Simulation summary

Q: What does DFT-PBE give for a (111) thin film of intermetallic PtNi$_3$ (around 8 angstroms thick, outermost platinum swapped out for manganese)?
A: The magnetization M is 1.0 μB per atom.

Experimentally, Co3B (Pnma) has a saturation moment per atom of 0.833 μB (Fe3C type).
Q: What does optB86b-vdW give for cobalt boride (Co$_3$B) [No. 62]?
A: The magnetization M is 0.8 μB per atom.

Task: estimate the DFT (r2SCAN) result for the (110) surface of RuCoPtNi [P4mm] (7.4 Å film).
Answer: magnetization M 0.8 μB per atom

In the lab, EuCd2As2 (P-3m1) shows a saturation moment per atom of 1.42 μB (trigonal layered, in a saturating field, 2 K, SQUID magnetisation).
Q: What does DFT (r2SCAN) give for europium cadmium arsenide (EuCd$_2$As$_2$) [No. 164]?
A: The magnetization M is 1.4 μB per atom.

Experimentally, Co (Fm-3m) has a saturation moment per atom of 1.7 μB (fcc, approximate value).
Task: estimate the DFT (LDA) result for fcc Co.
Answer: magnetization M 1.6 μB per atom

Task: estimate the DFT-PBE result for the (0001) surface of Mn3Sn [P63/mmc] (8.5 Å film).
Answer: magnetization M 1.6 μB per atom

Q: What does revPBE give for chromium zinc telluride (CrZn$_2$Te$_3$) [No. 44]?
A: The magnetization M is 0.7 μB per atom.

Task: estimate the DFT-PBEsol result for intermetallic Fe$_3$PtNi$_2$ [No. 12].
Answer: magnetization M 1.6 μB per atom

Q: What does DFT (r2SCAN) give for a 2D sheet of MgP$_2$TiS$_6$ [No. 5] (2 layers thick) (remark: not the ground state)?
A: The magnetization M is 0.2 μB per atom.

Q: What does rVV10 give for a sheet of FeNiI4 [P21/m] (1 layer)?
A: The magnetization M is 1.0 μB per atom.

Task: estimate the DFT-PBE result for praseodymium yttrium hydride (PrYH$_6$) [No. 123].
Answer: magnetization M 0.3 μB per atom

Q: What does DFT-PBE give for the (010) surface of CoFe [Cmme] (5.9 Å film)?
A: The magnetization M is 2.2 μB per atom.

Q: What does DFT (r2SCAN) give for Heusler MnRh$_2$Ge (110) (4.3 Å thick)?
A: The magnetization M is 1.2 μB per atom.

Q: What does DFT-PBE give for Heusler VNi$_2$Sn?
A: The magnetization M is 0.2 μB per atom.

Q: What does DFT-PBE give for intermetallic FePt$_2$Ni [No. 160]?
A: The magnetization M is 1.0 μB per atom.

Q: What does DFT-PBEsol give for Ba3Sn2RuO9 [P-3m1]?
A: The magnetization M is 0.1 μB per atom.